Computed values

Task: estimate the r2SCAN result for a neutral vacancy on the Ge sublattice in Heusler Rh2MnGe (germanium chemical potential at its upper limit) (remark: ends as Mn on Ge's site beside a vacancy of Mn).
Answer: defect formation enthalpy ΔH_f 1.0 eV

Q: What does r2SCAN give for hexagonal Y3Mg3IrCuAl (P-6, no. 174)?
A: The electric field gradient V_zz at Ir is 29.6 ×10²¹ V/m², the η_Q(Ir) is 0.00, the magnitude of the Ir quadrupole coupling constant is 584 MHz and the max. NQR freq. (Ir) is 292 MHz.

Q: What does r2SCAN give for tetragonal Cr3Mn (P4/mmm, no. 123) (remark: may be wrong, to judge by measurements)?
A: The D_sw is 9090 meV Å² and the exchange stiffness is 57 pJ/m.

Q: What does r2SCAN with HSE06 band edges give for a native vanadium interstitial in tetragonal zircon bismuth orthovanadate (remark: further charges may be stable)?
A: The transition level ε(2+/+) measured down from the CBM is 0.48 eV.

Q: What does HSE06 + spin-orbit coupling give for CdAl4As4Se (R3m)?
A: The intrinsic Seebeck coefficient at 900 K is -553 μV K⁻¹.

Q: What does r2SCAN+rVV10 give for rhombohedral Sr2Ni2Ge (R-3m, no. 166)?
A: The ρλ figure of merit along the worst transport axis is 50.5 ×10⁻¹⁶ Ω m².

Task: estimate the r2SCAN + spin-orbit coupling result for Hf4CoPd (P4/mcc).
Answer: magnetic anisotropy constant K -0.15 MJ/m³ and MCA energy -0.10 meV per magnetic atom

Task: estimate the r2SCAN with HSE06 band edges result for a native Ga interstitial in defect chalcopyrite zinc gallium selenide (remark: further charges may be stable).
Answer: transition level ε(3+/+) measured from the VBM 1.62 eV and transition level ε(3+/+) measured down from the CBM 0.90 eV

Q: What does r2SCAN with HSE06 band edges give for W on Bi's site in YBiO4 (P2/c) (in equilibrium with the phases into which the crystal would decompose) (remark: further charges may be stable)?
A: The formation energy with the Fermi level at midgap is -0.64 eV.

Task: estimate the r2SCAN result for trigonal KAgRhF6 (P312, no. 149).
Answer: Curie temperature T_C 18 K, MFA critical temperature T_c 34 K, Weiss constant θ 34 K, energy width of the spin-wave spectrum 27 meV, D_sw 32 meV Å² and exchange stiffness 0.08 pJ/m

When Ag2GeS3 (Cmc21) is measured, the band gap is 1.98 eV (optical absorption edge).
Q: What does G0W0 from r2SCAN, plus r2SCAN's shift by spin-orbit coupling give for Ag2GeS3 (Cmc21) (on the r2SCAN structure)?
A: The calculated electronic band gap is 1.9 eV.

Q: What does r2SCAN give for monoclinic Sr7Os4O19 (C2/m, no. 12)?
A: The stiffness matrix element C15 is -0.4 GPa and the stiffness matrix element C25 is -1.4 GPa.

Q: What does r2SCAN give for NiAuSe2 (R-3m)?
A: The electric field gradient V_zz at Au is -39.5 ×10²¹ V/m² and the η_Q(Au) is 0.00.

Task: estimate the r2SCAN+rVV10 result for CsUS2 (R-3m).
Answer: net magnetization 0.8 Bohr magnetons per atom

Task: estimate the r2SCAN result for YWN3 (Pm).
Answer: rms vibrational amplitude of yttrium along a single axis at T = 0 K 0.034 Å, rms vibrational amplitude of tungsten along a single axis at T = 0 K 0.027 Å and rms vibrational amplitude of nitrogen along a single axis at T = 0 K 0.054 Å

Task: estimate the r2SCAN + spin-orbit coupling result for trigonal MgHf3Co8 (P3m1, no. 156).
Answer: magnetic anisotropy constant K -0.34 MJ/m³ and MCA energy -0.043 meV per magnetic atom

Q: What does HSE06 + spin-orbit coupling give for monoclinic Ba3AsN (C2/m, no. 12)?
A: The σ/τ (undoped, 900 K) is 0.00033 ×10¹⁸ per Ω m s.

Q: What does HSE06 give for a Ti-on-Mg antisite defect in monoclinic MgTi2O2(PO4)2 (P21/c, no. 14) (remark: further charges may be stable)?
A: The donor ionization energy (+/0) is 0.70 eV.

Q: What does r2SCAN give for monoclinic BaMg2Si2O7 (C2/c, no. 15) (calculated at 300 K)?
A: The 50% quantile of the κ_L-weighted phonon frequency distribution for a 100 nm grain size is 81 cm⁻¹.

Task: estimate the r2SCAN with HSE06 band edges result for a native Ti interstitial in monoclinic Sr5Ti2N6 (C2/c, no. 15) (at the allowed chemical potentials that minimize its formation energy) (remark: further charges may be stable).
Answer: formation energy with the Fermi level at midgap 1.94 eV

Task: estimate the HSE06 + spin-orbit coupling result for hexagonal Ba3BiN (P63/mmc, no. 194).
Answer: relaxation-time-normalized electrical conductivity of the undoped crystal parallel to the a axis at 600 K 0.00031 ×10¹⁸ per Ω m s, relaxation-time-normalized electrical conductivity of the undoped crystal parallel to the a axis at 900 K 0.015 ×10¹⁸ per Ω m s, intrinsic c-axis conductivity normalised by the relaxation time τ at 600 K 0.00015 ×10¹⁸ per Ω m s and intrinsic c-axis conductivity normalised by the relaxation time τ at 900 K 0.0075 ×10¹⁸ per Ω m s

Task: estimate the r2SCAN result for PdAu2Ga4 (C2/m).
Answer: electric field gradient V_zz at Au -19.6 ×10²¹ V/m² and η_Q(Au) 0.97

Task: estimate the r2SCAN result for ZrPtGa (P-62c).
Answer: electric field gradient V_zz at Zr -5.08 ×10²¹ V/m²

Task: estimate the r2SCAN+rVV10 result for AgIrBr4 (C2/m).
Answer: electric field gradient V_zz at Ir -16.0 ×10²¹ V/m², η_Q(Ir) 0.33, magnitude of the Ir quadrupole coupling constant 315 MHz and max. NQR freq. (Ir) 161 MHz